DFT results

r2SCAN predicts that a (100)-oriented slab of La₂Ru₂Ga₂C (ca. 13 Å thick, in the ordered crystal's own setting, outermost Ga sites occupied by Si) has a DOS within ~0.2 eV of EF of 0.690 states/eV per atom.

r2SCAN+rVV10 gives a (001)-oriented surface of trirutile Cr₂TeO₆ (d_slab = 13.7 Å) a net magnetization of 0.52 μ_B/atom.

PBEsol gives a (100)-oriented surface of orthorhombic calcium ferrate(IV) (d_slab = 10.5 Å) a net magnetization of 0.65 μ_B/atom.

PBEsol gives Al₂Si₂O₇ [#12] a bulk modulus K of 200 GPa.

r2SCAN predicts that the (11-20) surface of SnGeSeTe [R3m] (4.2 Å film) has a CBM depth below vacuum of 3.85 eV.

HSE06 predicts that a (100)-oriented slab of Pd₇Cu₅ (film thickness ca. 7 Å, Miller–Bravais indices {10-10} in the underlying hexagonal lattice) has a DOS within ~0.2 eV of EF of 0.344 states/eV per atom.

LDA gives a (11-20)-oriented surface of TiCrAlC [#187] (d_slab = 7.3 Å) (remark: doubtful: the result may owe much to the strain of another method's geometry) a workfunction of 3.49 eV.

PBEsol predicts that the (110) surface of Y4AgAl3 [P4/mmm] (5.0 Å film) has a DOS within ~0.2 eV of EF of 0.984 states/eV per atom.

HSE06 gives O-site Se (SeO) (4-fold site) in calcium metagermanate perovskite [#62] (1 in every 24 substituted) a calculated max. energy gap near EF of 2.529 eV and a calculated occupied-unoccupied gap of 2.529 eV.

r2SCAN+rVV10 gives a (11-20)-oriented surface of HfTi₂SiC₄ [#156] (d_slab = 6.7 Å) a CBM depth below vacuum of 3.08 eV.

PBEsol gives a (10-10)-oriented surface of Sc₃Rh₂In₃ [#189] (d_slab = 19.2 Å) a calculated band-gap energy of 0.00 eV.

LDA gives P substituting for Se (site 2 of 2) in La8GeSe7 [I4/mmm] (1 in 14) a DOS within ~0.4 eV of EF of 0.456 states/eV per atom.

r2SCAN predicts that Pd₂In₃ [#164] has a lattice parameter a of 4.557 angstrom, a c of 5.572 angstrom, a density of 9.235 g cm⁻³, an average nearest-neighbor distance of 2.757 angstrom and a minimum interatomic distance of 2.756 angstrom. Measurements on it find a = 4.537, c = 5.508 Å.

HISS gives the (010) surface of Sr2LuNbO6 [P21/c] (8.7 Å film) a calculated band-gap energy of 5.17 eV.

r2SCAN gives In₆Se₃S₅ [#8] an E_form of -0.66 eV/atom.

HSE06 gives the (001) surface of FeGeO3 clinopyroxene [C2/c] (10.0 Å film) (remark: doubtful: it includes the strain energy of another functional's geometry) a specific surface energy of 1.01 J/m².